Computed values

crystal, symmetry, functional, remark, V/N [A^3/atom], experiment
MoSiTa, "P-62m, #189", DFT-r2SCAN, -, 15.2, -
LaNRh2Si2, "I4/mmm, #139", DFT-PBEsol, -, 15.6, -
RuSiZr, "P21/m, #11", DFT-PBEsol, doubtful: it relaxed to a cell whose proportions differ from the given one's by over 8%, 15.9, RuSiZr (P-62m): volume = 15.78 Å³/atom (diffraction)
Mg2S3SeZn2, "Pmm2, #25", DFT (LDA), -, 21.4, -
Co6TaTi, "Pmm2, #25", DFT-PBEsol, -, 11.5, -
GaInMg6Zn, "P-62c, #190", DFT (LDA), -, 19.5, -
In2Ni, "Fm-3m, #225", DFT-HSE06, -, 19.6, -
UFeAs2, P4/nmm, DFT (LDA), doubtful, 16.3, -
cubic boron phosphide, -, MACE-MPA-0+D3(BJ) (machine-learned potential), -, 11.3, volume = 11.68 Å³/atom (diffraction)
Cl6Cr2In, "P-31m, #162", DFT-r2SCAN, -, 26.7, -
HfMgO4Zn, "Cm, #8", WC, -, 12.9, -
Nb2Ni4Si8TiZr, "I4mm, #107", DFT-PBEsol, -, 13.8, -
AgCu3, P4/nmm, EAM (force field), -, 13.2, -
Pt7Sn3, "C2/m, #12", PET-OMat-S (machine-learned potential), -, 17.3, -
Ba2CaCu2O6Zn, "P4/mmm, #123", DFT-PBEsol, -, 15.1, -
RuIr5Ga4, P4/mmm, SevenNet-l3i5 (machine-learned potential), -, 14.5, -
Ag5La4Pd2, "P2/m, #10", DFT-r2SCAN, -, 25.0, -
Au8In2PbSb4Sn, "Cmmm, #65", DFT-HSE06, -, 23.4, -
CoRhSn2Sr, "P4/nmm, #129", r2SCAN+rVV10, -, 20.8, -
AgRu3Ti4, "Fmmm, #69", DFT-PBEsol, -, 14.7, -
Ba2S5SnSr2, "Cm, #8", DFT (LDA), -, 27.5, -
lanthanum tantalate, "P2/c, #13", DFT-r2SCAN, -, 13.8, LaTaO4 (Cmc21): volume = 13.70 Å³/atom (diffraction)
Cl8KRb2Sn2, "P-1, #2", DFT-PBEsol, -, 39.9, -
Br5Cs2Li2Na, "C2/m, #12", PET-OMat-S+D3(BJ) (machine-learned potential), -, 31.6, -